Calculated properties

ZnAl2SnO6 [R3], R3 order with 100% unlike pairs / DD-r2SCANH / calculated band gap 5.81 eV
Sc2TaNbO8 [P2, #3] / DFT (r2SCAN) / electron effective mass 2.03 electron masses
Ga7AlTeSe7 [P3m1, #156] / rev-vdW-DF2 / hole mass (harmonic mean over directions) 0.277 m_e
TiMnCo6 [P4/mmm, #123] / PBEsol+DMFT / largest lasting moment of a d shell in the paramagnet 2.842 μB / largest instantaneous moment of a d shell 3.248 μB
CrFe2Ni5 [I4/mmm, #139] / SevenNet-0 (machine-learned potential) / lowest optical phonon at the zone centre (negative if imaginary) 107.8 cm⁻¹
Pt4Ru5 [I4/mmm] / DFT (PBEsol) (remark: doubtful: the k-mesh, or the interpolation on it, may be too coarse) / density of states within about 0.2 eV of the Fermi level 1.150 states/eV per atom
In2AlPAs2 [Pm], +2% uniaxial strain along [001] / hybrid DFT (HSE06) / calculated smallest direct gap 0.923 eV
Sr3Pb5O8 [I4mm, #107], fixed Ba3Pb5O8 cell / DD-r2SCANH / onset of strong absorption (10 per μm) 3.549 eV / reflectance at 589 nm 16.17 % / refractive index at 589 nm 2.345 / extinction coefficient at 589 nm 0.000 / refractive index at 193 nm 2.161 / extinction coefficient at 193 nm 1.425
La2ErAg [I4/mmm, #139] / MACE-MPA-0 (machine-learned potential) / elastic constant C44 26.85 GPa / Poisson's ratio (Hill average) 0.271 / longitudinal speed of sound in a polycrystal 3.035 km/s / transverse speed of sound in a polycrystal 1.700 km/s / elastic Debye temperature 180.5 K
TaPd6Zn [P4/mmm, #123] / DFT (PBEsol) / volume 14.6 Å³ per atom
copper cadmium tin selenide (Cu2CdSnSe4) [Pmm2, #25] / DFT (r2SCAN) (remark: doubtful: it includes the strain energy of another functional's geometry) / formation energy -0.42 eV per atom
FeCu3C6N6 [P-31m, #162], fixed FeAg3C6N6 cell / DFT (r2SCAN) / magnetic moment 0.06 μB per atom
cotunnite hafnium oxide [Pnma, #62], -1.5% (001) biaxial strain / DFT (r2SCAN) / volume 9.6 Å³ per atom; vs measured: unstrained HfO2 (P21/c): volume = 11.53 Å³/atom (diffraction)
HfZr2N [Cmc2_1, #36], -4.5% equibiaxial strain in (010), other strain components zero / DFT (PBEsol) / density of states within about 0.2 eV of the Fermi level 0.618 states/eV per atom / energy relative to the unstrained cell 80.83 meV/atom / mean in-plane stress, positive in tension -18.05 GPa
MnAgTl2Te4 [I-42m, #121] / PET-OMat-S (machine-learned potential) / bulk modulus 29 GPa
Sr2PtAuGa12 [I4/mmm, #139] / DFT (r2SCAN) / lattice constant a 6.260 Å / lattice constant c 16.12 Å / density 7.382 g/cm³ / mean distance to the nearest neighbour 2.649 Å / shortest distance from Au to its first shell of neighbours 2.659 Å / longest distance from Au to its first shell of neighbours 2.659 Å
alpha-vanadium pentoxide, +3% shear deformation between [001] and [010] / hybrid DFT (HSE06) (remark: doubtful: it relaxed to a cell whose proportions differ from the given one's by over 8%) / calculated band gap 3.65 eV; vs measured: unstrained V2O5 (Pmmn): band gap = 2.23 eV
V2PdAg [P4/mmm, #123] / DFT (PBEsol) / density of states within about 0.2 eV of the Fermi level 1.036 states/eV per atom / mean Fermi velocity 2.944 10⁵ m/s / shear modulus (Hill average) 82.52 GPa / Young's modulus (Hill average) 216.7 GPa / elastic constant C11 249.3 GPa / elastic constant C12 196.6 GPa
ZrSnSi2O8 [I-4, #82], +3% (001) biaxial strain / DFT (PBEsol) / electron effective mass 0.45 electron masses
FeIr6Al [P4/mmm], spins up-up-down / DFT (r2SCAN) / magnetic moment 0.14 μB per atom
CsNaZnS2 [C2/c], +3% uniaxial strain along [100], other dimensions held / hybrid DFT (HSE06) / calculated band gap 3.45 eV
C34H44 [P-1, #2] / SCC-DFTB+LJ (tight binding) / calculated band gap 1.88 eV
scandium oxide (Sc2O3) [P6_3/mmc, #194] / LDA+U / volume 11.8 Å³ per atom; vs measured: Sc2O3 (Ia-3): volume = 11.80 Å³/atom (diffraction)
La3Cu2Ga4 [C2/m, #12] / hybrid DFT (HSE06) / calculated band gap 0.00 eV
Mg2CdI6 [C2/m, #12] / HSE06+D3 / electron effective mass 0.73 electron masses
V3CrC4 [P4/mmm, #123] / DFT (PBEsol) / density of states within about 0.2 eV of the Fermi level 0.617 states/eV per atom / shear modulus (Hill average) 214.5 GPa / Young's modulus (Hill average) 530.1 GPa / elastic constant C11 611.1 GPa / elastic constant C12 236.7 GPa / elastic constant C13 154.3 GPa
Rb2Sb2SSe3 [P1] / DFT (PBEsol) / lowest optical phonon at the zone centre (negative if imaginary) 30.69 cm⁻¹ / mean electronic relative permittivity 5.977 / long-wavelength refractive index (mean over directions) 2.445
barium aluminum niobate (Ba2AlNbO6) [Fm-3m, #225], -1% (111) biaxial strain / DD-r2SCANH / calculated band gap 5.27 eV
TiNi2Al5 [I4/mmm, #139] / hybrid DFT (HSE06) / formation energy -0.62 eV per atom
Sc5SnS4 [I4/m], on the lattice of Sc5SnSe4 / DFT (PBEsol) / density of states within about 0.2 eV of the Fermi level 0.516 states/eV per atom
NpFe2Si2 [I4/mmm, #139], +1.5% (001) biaxial strain / DFT (LDA) / magnetic moment 0.00 μB per atom
VAu4 [C2/m], +2.4% shear strain between [010] and [100] / hybrid DFT (HSE06) / density of states within about 0.4 eV of the Fermi level 0.229 states/eV per atom / energy relative to the unstrained cell 2.001 meV/atom / shear stress 1.531 GPa